[HSE06+D3(BJ)] TiS3 (#11), Re_Ti, 1 in 8 (remark: doubtful: a hybrid seldom loses a moment, so this one has probably kept a false state from its start): calculated widest DOS gap near the Fermi level E_F = 1.213 eV, calculated energy separation between the highest filled and lowest empty states = 0.000 eV, total spin magnetic moment of the cell = 0.000 μB, maximum site-projected spin moment = 0.000 μB; vs measured: undoped TiS3 (P21/m): band gap 1.0 eV
[BEEF-vdW] InSnI3 (#63), S_I (site 2 of 2), 1 in 18 (remark: doubtful): calculated widest DOS gap near the Fermi level E_F = 0.914 eV
[GW (G₀W₀@r2SCAN)] SrCaGa4O8 (Imm2), neutral Sr-on-Ga antisite, 28-atom cell: calculated widest DOS gap near the Fermi level E_F = 3.099 eV, calculated energy separation between the highest filled and lowest empty states = 1.526 eV
[PBEsol] Zn2GeO4 (I41/amd), Ga substituting for Ge, 1 in 4 (remark: doubtful: the moment doesn't fit the electron count, so bands are partly filled on this k-mesh): calculated widest DOS gap near the Fermi level E_F = 1.370 eV, calculated energy separation between the highest filled and lowest empty states = 0.000 eV; vs measured: undoped Zn2GeO4 (willemite, R-3): band gap 4.6 eV
[HSE06] B20 RuGe (#198), C_Ge, 1 in 16: calculated widest DOS gap near the Fermi level E_F = 0.507 eV, calculated energy separation between the highest filled and lowest empty states = 0.507 eV; vs measured: undoped RuGe (B20 cubic, P213): band gap 0.15 eV (ceramic, electrical resistivity)
[HSE06] InAl3P3As (#5), v_In^{×}, 48-atom cell: calculated widest DOS gap near the Fermi level E_F = 0.657 eV, calculated energy separation between the highest filled and lowest empty states = 0.000 eV
[HSE06] In5P2AsSb2 (#22), Zn_In (next to 4 Sb), 1 in 15: calculated widest DOS gap near the Fermi level E_F = 0.253 eV, calculated energy separation between the highest filled and lowest empty states = 0.000 eV
[r2SCAN] Pb2AlTaO6 (Fm-3m), Ti substituting for Al, 1 in 4 (remark: doubtful: the run may have ended in a false, metastable or unconverged electronic or spin state): calculated widest DOS gap near the Fermi level E_F = 2.826 eV, calculated energy separation between the highest filled and lowest empty states = 0.000 eV